Calculated properties

Nb11Ti in Immm, #71, pressurized to 8 GPa; PBEsol; V/N 17 A^3/atom
YLa7O12 in Pm, #6, ε_biax = +0.8% in the (001) plane; PBEsol; V/N 15 A^3/atom
Mn3CrHf2 in R-3m, #166, ε_biax = +2.4% in the (10-10) plane; AM05; net spin moment 0.3 μ_B/atom
KLaSiSe2S2 in P21; r²SCAN; me* 1.45 m_e
BiPtTb in F-43m, #216; LDA (VWN); near-Fermi-level density of states (DOS, window half-width ≈ 0.2 eV) 3.815 states/eV per atom; Fermi velocity averaged over the Fermi surface 0.283 10⁵ m/s; spin polarization near EF -97.89 %; maximum local spin moment 5.868 μ_B
MnBeO2 in I-42d, #122, fixed BeMgO2 cell; r²SCAN; bulk modulus B 211 GPa
phi-In2Ag, [001] axis strained uniaxially by +0.75%; PET-MAD-S 1.6 (machine-learned potential); strain energy per atom 0.212 meV atom⁻¹; uniaxial stress σ (positive in tension) 0.397 GPa
Cd8Mg2S6TeSe3 in Pm, #6, pressurized to 2 GPa; r²SCAN; maximum distance from Se to its first-shell neighbors 2.651 Å; dilatation ΔV/V -3.319 %
K4Cs2I5Br in Amm2, #38; PBEsol; V/N 47 A^3/atom
AgPbAsS4 in I-4, #82; PBEsol; mh* (harmonic average over directions) 0.896 m_e
CrPbF6 in I4/m, #87; PBEsol+SOC; near-Fermi-level density of states (DOS, window half-width ≈ 0.2 eV) 0.943 states/eV per atom; maximum local spin moment 1.899 μ_B; largest single-atom μ_orb (magnitude) 0.134 μ_B
InAgPdCu in Pmm2, #25; SevenNet-0 (machine-learned potential); formation enthalpy -0.2 eV/atom
C10H9BrClNO2 in P2_1, #4, pressurized to 8 GPa; LDA (remark: doubtful); mh* (harmonic average over directions) 2.872 m_e
AgGaS2 (silver gallium disulfide) in R3m, #160; PBEsol; V/N 19 A^3/atom; vs observed: AgGaS2 (I-42d): volume 21.30 Å³/atom (diffraction)
In2CuNi2 in P3m1, #156; r²SCAN; formation enthalpy -0.1 eV/atom
Ir2CrGe in Fm-3m, #225; PBEsol; frequency of the lowest Γ-point optical mode (negative values denote imaginary frequencies) 103.3 cm^-1
AlB3P3As in Cm, #8; HSE06; calculated E_gap 1.2 eV
KSrP in P4/nmm; PBEsol; V/N 35 A^3/atom
TlMg7 in P-6m2, #187; LAK; formation enthalpy 0.0 eV/atom
GaB5N3As3 in Cm; PET-OMAD-S (machine-learned potential); V/N 12 A^3/atom
SiSn in P3m1, #156; B3LYP (remark: doubtful: the k-mesh, or the interpolation on it, may be too coarse); calculated E_gap 1.4 eV
Ag2InBi3 in Amm2, +0.5% biaxial strain in the (001) plane; r2SCAN+rVV10; near-Fermi-level density of states (DOS, window half-width ≈ 0.2 eV) 0.395 states/eV per atom
SnGeSe4 in P-42c; TASK; calculated Eg^dir 1.233 eV
VB4 in Immm; PBEsol; V/N 8 A^3/atom